Calculated properties

compound & symmetry & case & theory & remark & result & experiment \\
\hline
rock-salt CsH & #225 & - & r²SCANh & - & E$_{form}$ -0.26 eV atom⁻¹ & formation enthalpy -11.92 kcal/mol, or -0.2585 eV/atom (NaCl type) \\
1200 °C-grown Si with 10^16/cm³ Tl doping & - & - & our DFT code (r²SCAN) & - & log10 of the hole concentration in cm⁻³ 15.94; acceptor ionization energy E$_A$ 0.122 eV & - \\
RhSn(111) surface & #221 & - & r²SCAN+rVV10 & - & γ$_{surf}$ 0.93 J m⁻² & - \\
Sr2GaSbO6 & Fm-3m & - & r²SCAN & - & volumetric mass density 6.27 g/cm3; energy above the convex hull of competing phases 7 meV/atom; cohesive energy per atom 5.04 eV atom⁻¹ & Sr2GaSbO6 (tetragonal, I4/m): density 6.22 g/cm³ \\
LaNaO$_6$Ti$_2$ & #11 & compare: structure & DFT-LDA & - & band gap calculated within the local density approximation 2.35 eV & - \\
CuGa$_2$V(111) surface & #123 & - & RPBE & - & adsorption energy of atomic hydrogen at the GGA-RPBE level -0.33 eV & - \\
Bi$_2$OS$_2$ & #129 & - & r²SCAN+rVV10 & - & average volume per atom 21.7 Å³/atom & - \\
Br/Si$_3$/H slab at ε = +1.5% and p$_{2D}$ = 1.6×10¹³ cm⁻² & - & - & r²SCAN & - & band gap change due to the Stark effect 33 meV; gate-stack CET 1.40 nm & - \\
U3Cu4Ge4 & Immm & - & r²SCAN & - & volumetric mass density 10.51 g/cm3; energy above the convex hull of competing phases -31 meV/atom; cohesive energy per atom 4.68 eV atom⁻¹; N(E$_F$) 0.45 per eV per atom & - \\
Pd$_2$Se$_3$Tl & #166 & - & r²SCAN+rVV10 & - & average volume per atom 23.3 Å³/atom & - \\
F$_4$NaTm & #141 & - & r²SCAN & - & E$_{form}$ -4.04 eV atom⁻¹ & - \\
P$_2$S$_7$Zr & #70 & - & HSE & - & theoretical smallest valence-to-conduction band separation at the same k-point 2.53 eV & - \\
+0.165% strained GaAs with Zn at a concentration of 1×10¹⁷ cm⁻³ & - & - & VASP (PBEsol) & the next with an even envelope & spacing to the next energy level 5.42 meV & - \\
NiPtSi(210) surface & #62 & spin-restricted & r²SCAN & - & electron work function 5.13 eV & - \\
Nb-doped MoS$_2$ (10^20.67 cm⁻³) grown at 1100 °C with an anion share of 0.85 & - & - & HSE06 defect energies with mass action & an upper limit & log₁₀ of the concentration of compensating charges in cm⁻³ 12 & - \\
BaRh3Ge2 & Imma & - & r²SCAN & - & E$_{form}$ -0.72 eV atom⁻¹ & - \\
Cd$_2$O$_7$V$_2$ & #12 & - & r²SCAN & - & average volume per atom 14.1 Å³/atom & Cd2O7V2 (P-1): volume 12.79 Å³/atom (296 K, diffraction) \\
Ce$_4$H$_7$N$_7$ & #8 & - & HSE & - & theoretical smallest valence-to-conduction band separation at the same k-point 2.64 eV & - \\
ThUGa6 & Fm-3m & - & GGA-PBE & - & average volume per atom 20.6 Å³/atom & - \\
AgZnF5 & P-1 & - & r²SCAN+rVV10 & - & magnetic moment 0.00 μB/atom & - \\
MgMoO$_3$ & #12 & - & r²SCAN & - & magnetic moment 0.00 μB/atom & - \\
MgAl2S4 & Fd-3m & - & r²SCAN+rVV10 & - & volumetric mass density 2.62 g/cm3; energy above the convex hull of competing phases 17 meV/atom; cohesive energy per atom 4.48 eV atom⁻¹ & - \\
BePt$_2$(111) surface & #225 & - & GGA-PBE & - & electron work function 5.26 eV & - \\
CdCl$_4$Tl$_2$ & #11 & - & r²SCAN+rVV10 & - & magnetic moment 0.00 μB/atom & - \\
Ni$_7$PRhTh$_2$ & #38 & - & r²SCAN & - & average volume per atom 14.6 Å³/atom & - \\
SrLaAl6 & Amm2 & - & r²SCAN & - & average volume per atom 23.2 Å³/atom & - \\
B2 GaIr(211) surface & - & - & r²SCAN & - & γ$_{surf}$ 1.37 J m⁻² & - \\
cation-first GaInP$_2$/Ga$_4$PAs$_3$ interface with Ga$_4$PAs$_3$ under +2.25% strain & - & - & HSE06 with PBE spin-orbit shift and PBE potential alignment & positive if it keeps its carrier in the second material & VBO 0.264 eV; CB offset 0.122 eV & - \\
B$_3$Ba$_3$N$_6$Y & #166 & - & GGA-PBE & - & average volume per atom 18.0 Å³/atom & - \\
CaLi$_2$Mo$_2$N$_4$ & #166 & - & r²SCAN & - & average volume per atom 9.8 Å³/atom & - \\
L21 MgNi$_2$Sn & - & - & r²SCAN & - & magnetic moment 0.00 μB/atom & - \\
Cu: the Cu(100) surface with 2 Cu and 1 Si added, structure b10859 & - & - & our DFT code (PBEsol) & - & energy referenced to the starting point -0.73 eV & - \\